DFT results

According to DFT-r2SCAN, C1 Se2 Ti6 (C2/m, No. 12) has an E$_{form}$ of -0.86 eV/atom.
According to DFT-HSE06, Cu2 Lu1 O4 (I4$_{1}$/a, No. 88) has an E$_{form}$ of -1.69 eV/atom.
According to r2SCAN+rVV10, NdOCl (P4/nmm) has an E$_{form}$ of -3.47 eV/atom. As measured, it has a formation enthalpy of -1005.8 kJ/mol (tetragonal, 298 K).
According to DFT-r2SCAN, Gd(OH)2Cl (P21/m) has an E$_{form}$ of -2.27 eV/atom.
At the DFT-r2SCAN level, ordered Mg$_{0.75}$Hg$_{0.25}$Se (P$\bar{4}$3m, No. 215) shows an E$_{form}$ of -1.16 eV/atom.
At the r2SCAN+rVV10 level, wurtzite-stannite copper cadmium germanium sulfide (Pmn2$_{1}$, No. 31) shows an E$_{form}$ of -0.52 eV/atom.
According to DFT-r2SCAN, V2W5Mo5 (C2/m) has an E$_{form}$ of -0.07 eV/atom.
According to DFT-r2SCAN, O4 Sn1 Zr1 (Cmmm, No. 65) has an E$_{form}$ of -2.76 eV/atom.
At the DFT-PBEsol level, Ga1 Sc3 (P6$_{3}$/mmc, No. 194) shows an E$_{form}$ of -0.36 eV/atom.
At the PBE0 level, Ba7 Ge1 O16 (P1, No. 1) (without spin polarization) shows an E$_{form}$ of -1.72 eV/atom.
According to DFT-r2SCAN, Ba3 N3 Sc1 (P6$_{3}$/m, No. 176) has an E$_{form}$ of -0.77 eV/atom.
At the PBE0 level, CaF2 (Fm-3m) shows an E$_{form}$ of -4.10 eV/atom. In experiments on CaF2 (Fm-3m), the formation enthalpy is -1219.6 kJ/mol, or -4.2134 eV/atom (fluorite, 298 K).
At the DFT-r2SCAN level, Cu2 Ga3 Na1 (Cmcm, No. 63) shows an E$_{form}$ of -0.15 eV/atom.
According to DFT-r2SCAN, Sr2ZnAsN (P21/m) has an E$_{form}$ of -1.00 eV/atom.
According to DFT-r2SCAN, Mn1 Pd4 (I4/m, No. 87) has an E$_{form}$ of -0.29 eV/atom.
At the DFT-r2SCAN level, barium silicide (P6/mmm, No. 191) shows an E$_{form}$ of -0.39 eV/atom. Experimentally, BaSi2 (Pnma) has a formation enthalpy of -140 kJ/mol (powder, Knudsen effusion vapour pressures).
At the rev-vdW-DF2 level, Hf1 Se4 Ta1 (C2/m, No. 12) shows an E$_{form}$ of -1.04 eV/atom.
According to DFT-r2SCAN, AgZn3GaS5 (P1) has an E$_{form}$ of -0.83 eV/atom.
According to DFT-r2SCAN, Heusler LuPd2In (Fm-3m) has an E$_{form}$ of -0.89 eV/atom.
According to DFT-r2SCAN, In1 Nb5 (P4/mmm, No. 123) has an E$_{form}$ of -0.04 eV/atom.
At the r2SCAN+U level, Cs3BaCu4(SO4)8 (P1) shows an E$_{form}$ of -1.59 eV/atom.
At the DFT-r2SCAN level, C6 F1 Nb8 Ta8 (P3m1, No. 156) (without spin polarization) shows an E$_{form}$ of -0.49 eV/atom.
According to r2SCAN+rVV10, thallium tetracyanoborate (I4$_{1}$/a, No. 88) has an E$_{form}$ of 0.21 eV/atom.
At the vdW-DF-cx level, tetragonal barium molybdate(VI) shows an E$_{form}$ of -2.65 eV/atom. As measured, it has a formation enthalpy of -1507.5 kJ/mol, or -2.604 eV/atom (298 K).